BiSbSe₂Te (#160), two-dimensional crystal, thickness 1 layer | LDA | cleaving energy: 0.33 J/m²
boron nitride, Si atom occupying a B lattice site (Si(B)) in a sheet, 11.1% Si-doped | PBEsol (remark: doubtful) | conduction band minimum below the vacuum level: 3.09 eV
HfIr3, (111) film, about 9 Å thick, with Ta for the outermost Hf | LDA | work function φ: 5.43 eV
ZnHfO₃ (#161), (11-20)-oriented surface, film 5.3 angstroms in thickness | PBE | conduction band minimum below the vacuum level: 3.33 eV
B1 sodium hydride, (110)-oriented surface, film 5.1 angstroms in thickness | revPBE+D3 | valence band maximum below the vacuum level: 4.00 eV
CdZnTe₂ (#8), (010)-oriented surface, film 11.1 angstroms in thickness | PBEsol | conduction band minimum below the vacuum level: 3.72 eV
Sr2Ni2SiGe (Pmm2), Al substituting for Ge, 1 in 4 | r2SCAN | electronic density of states near the Fermi level (within about 0.4 eV): 0.764 states/eV per atom
Mg₅ZnO₆ (#12) | PBE0 | theoretical widest gap in the density of states around E_F: 6.346 eV | theoretical gap between the highest occupied and lowest unoccupied levels: 6.346 eV
Y2TaNbO8 (C2) | SevenNet-l3i5 (machine-learned potential) | polycrystalline shear modulus in the Voigt-Reuss-Hill approximation: 59.61 GPa | E_VRH: 156.4 GPa | highest Γ-point phonon frequency of the simulation cell: 786.1 cm^-1 | enthalpy of mixing ΔH_mix from the C2/c end members YNbO₄ and YTaO₄: 0.364 meV/atom | polycrystalline Poisson's ratio ν (Hill average): 0.312 | speed of sound (longitudinal, polycrystalline): 5.876 km/s
Nb₂Sn₂S₅Se₃ (#8) | PET-OMat-S (machine-learned potential) (remark: doubtful: it includes the strain energy of another functional's geometry) | formation energy: -0.58 eV atom⁻¹
AlW2 (Fmmm), (001) surface, 6.5 Å film | PBE | electronic density of states near the Fermi level (within about 0.2 eV): 1.186 states/eV per atom
niobium monohydride, (001) surface slab, roughly 8 angstroms thick | PBE | electronic density of states near the Fermi level (within about 0.2 eV): 0.818 states/eV per atom
TaW₂ (#69), (001)-oriented surface, film 20.2 angstroms in thickness | PBEsol | surface energy σ: 3.50 J/m²
ScInAlN₃ (#156) | PBEsol | CBM effective mass: 0.53 m₀
In2AlAs3 (Imm2), (100) surface, 8.4 Å film | HSE06 | valence band maximum below the vacuum level: 5.47 eV
aluminum monoxycarbide (#187), (11-20)-oriented surface, film 5.2 angstroms in thickness | HSE06@PBE | theoretical electronic band gap: 2.63 eV
InGaNAs (#160), neutral As self-interstitial (Asᵢ), 28 atoms per supercell, pure elements as reference | PET-MAD-S 1.6 (machine-learned potential) | energy of formation: 2.80 eV
yttrium niobate (#4) | PBEsol | cell volume per atom: 11.8 Å³/atom [measured: YNbO4 (C2/c): volume = 12.22 Å³/atom (diffraction)]
zirconium, (10-10) surface slab, approx. thickness 11 Å, Ti instead of the outermost Zr | PBE | total magnetic moment per atom: 0.34 Bohr magnetons per atom
Li₂TiWO₆ (#146), neutral Li-on-Ti antisite (Li(Ti)), supercell size: 40 atoms | PBE (remark: doubtful: the result may have an error that comes from the set-up or the analysis) | average nearest-neighbor outward relaxation at the defect site: 0.136 Å
HfZrN₂ (#187), neutral Zr vacancy defect (Vac(Zr)), supercell size: 36 atoms | PBEsol | average nearest-neighbor outward relaxation at the defect site: 0.090 Å | largest displacement of a host atom: 0.092 Å
Ta₃VO₁₀ (#6), N atom occupying an O lattice site (N(O)) (site 2 of 10), 10% N-doped | PBE | net spin magnetisation per cell: 1 μB | highest spin moment of any atom: 0.569 μB
SnGeSe₄ (#12), two-dimensional crystal, thickness 1 layer | PET-OMat-S (machine-learned potential) (remark: doubtful: it includes the strain energy of another functional's geometry) | formation energy: -0.21 eV atom⁻¹
marcasite-type copper diselenide, (010)-oriented surface, film 18.7 angstroms in thickness | r²SCAN+rVV10 | work function φ: 5.27 eV